Computed values

orthorhombic CuGeO3 (Pmma) by rev-vdW-DF2 => formation energy -1.26 eV/atom
Bi(BF4)F2 (P-42m) by DFT-r2SCAN => formation energy -2.78 eV/atom
Cs2Be2(SO4)3 (Cm) by DFT-r2SCAN => formation energy -1.96 eV/atom
IrOF4 (C2/c) by r2SCAN+rVV10 => formation energy -1.42 eV/atom
ScNb3O6 (P6_322) by DFT-r2SCAN => formation energy -2.95 eV/atom
strontium hydrogen phosphate (SrHPO4) (P1) by r2SCAN+rVV10 => formation energy -2.65 eV/atom; vs lab value: SrHPO4 (phase not stated): formation enthalpy = -431.3 kcal/mol (298 K)
Yb2InSi2 (P4/mbm) by DFT-r2SCAN => formation energy -0.64 eV/atom
Fe4As (R-3m) by DFT-r2SCAN => formation energy -0.01 eV/atom
KCd2IO6 (R3) by DFT-r2SCAN => formation energy -1.05 eV/atom
NaCrV2O6 (C2/c) by DFT-PBE => formation energy -2.19 eV/atom
Li4Sc2Nb2C3 (P-3m1) by DFT-r2SCAN => formation energy -0.42 eV/atom
Cs2HgSn (P3_121) by DFT-r2SCAN => formation energy -0.26 eV/atom
Y2CBr2 (R-3m) by r2SCAN+rVV10 => formation energy -1.56 eV/atom
wurtzite ammonium fluoride by DFT-PBE => formation energy -0.92 eV/atom; vs lab value: formation enthalpy = -464 kJ/mol (solid, 298 K)
Cs6PI3 (R-3c) by r2SCAN+rVV10 => formation energy -1.15 eV/atom
CaCu5-type lanthanum pentanickel by DFT-PBE => formation energy -0.28 eV/atom; vs lab value: formation enthalpy = -161.4 kJ/mol, or -0.2788 eV/atom (298 K, Al solution calorimetry)
Sc2CrGa3 (P6_3/mmc) by DFT-r2SCAN => formation energy -0.53 eV/atom
CaVSi2O6 (C2/c) by DFT-HSE06 => formation energy -2.96 eV/atom
lithium metatitanate (Li2TiO3) (C2/m) by DFT-r2SCAN => formation energy -2.87 eV/atom; vs lab value: Li2TiO3 (C2/c): formation enthalpy = -1671 kJ/mol (298.15 K, National Bureau of Standards selected value)
Ta10V2O7 (Amm2) by DFT-PBE => formation energy -1.44 eV/atom
Mn5AlGe2B (Cmcm) by DFT-r2SCAN => formation energy -0.20 eV/atom
Hf2Fe3Si (P6_3/mmc) by DFT-r2SCAN => formation energy -0.48 eV/atom
LaRh3Ir2 (P6/mmm), no spin by DFT-r2SCAN => formation energy -0.26 eV/atom
FeNbCl6 (P-1) by r2SCAN+U+rVV10 => formation energy -1.34 eV/atom